Simulation summary

At the r2SCAN meta-GGA level, ordered CsI<sub>0.5</sub>Br<sub>0.5</sub> in Fm-3m, no. 225 shows a volume of 45.1 Å³/atom.
According to WC, intermetallic Ti<sub>2</sub>CdPb in Pmmm, no. 47 (-0.75% isotropic strain within the (001) plane) has a volume of 19.0 Å³/atom.
According to PET-MAD-S 1.6 (machine-learned potential), AlBGaP<sub>3</sub> in P3m1, no. 156 has a volume of 17.4 Å³/atom.
At the DFT (PBEsol) level, hafnium titanium oxide (Hf<sub>2</sub>TiO<sub>6</sub>) in P-3m1, no. 164 (P = 15 GPa) shows a volume of 9.7 Å³/atom.
According to GFN1-xTB (tight binding), CNTi<sub>2</sub> in R-3m, no. 166 has a volume of 9.5 Å³/atom.
According to SevenNet-l3i5 (machine-learned potential), HfZrO4 in R-3m (at 6 GPa) has a volume of 10.9 Å³/atom.
At the DFT (PBE) level, GeSi6C7 in I-4m2 (-1% biaxial strain in the (100) plane) shows a volume of 10.5 Å³/atom.
At the GFN1-xTB (tight binding) level, niobium metal (Nb) in Im-3m, no. 229 shows a volume of 19.1 Å³/atom. Measurements on Nb (Im-3m) find a volume of 18.56 Å³/atom (diffraction).
At the r²SCAN+D3(BJ) level, Cd2SnZnO4 in Pm (+2.4% biaxial strain in the (001) plane) shows a volume of 14.8 Å³/atom.
At the SevenNet-l3i5 (machine-learned potential) level, Pb2TiZrO6 in P4/mcc shows a volume of 13.6 Å³/atom.
According to SevenNet-l3i5 (machine-learned potential), HfN<sub>3</sub>SiZr in P3m1, no. 156 has a volume of 10.6 Å³/atom.
According to DFT-LDA, lead tin magnesium sulfide (Pb<sub>2</sub>SnMg<sub>2</sub>S<sub>5</sub>) in R3m, no. 160 has a volume of 21.8 Å³/atom.
According to SevenNet-l3i5 (machine-learned potential), Cl<sub>3</sub>Cs<sub>2</sub>I<sub>3</sub>Tl<sub>2</sub> in R3m, no. 160 (+0.5% isotropic strain within the (0001) plane) has a volume of 43.4 Å³/atom.
At the DFT-LDA level, Ge<sub>2</sub>InS<sub>5</sub>Sb in R3m, no. 160 shows a volume of 20.9 Å³/atom.
According to PET-OMat-S (machine-learned potential), platinum palladium cobalt silicide (Pt<sub>2</sub>PdCoSi<sub>4</sub>) in Pm, no. 6 has a volume of 14.3 Å³/atom.
At the DFT (PBEsol) level, wurtzite beryllia in P6<sub>3</sub>mc, no. 186 (-0.5% isotropic strain within the (0001) plane) shows a volume of 6.8 Å³/atom. When unstrained BeO (P63mc) is measured, the volume is 6.90 Å³/atom (diffraction).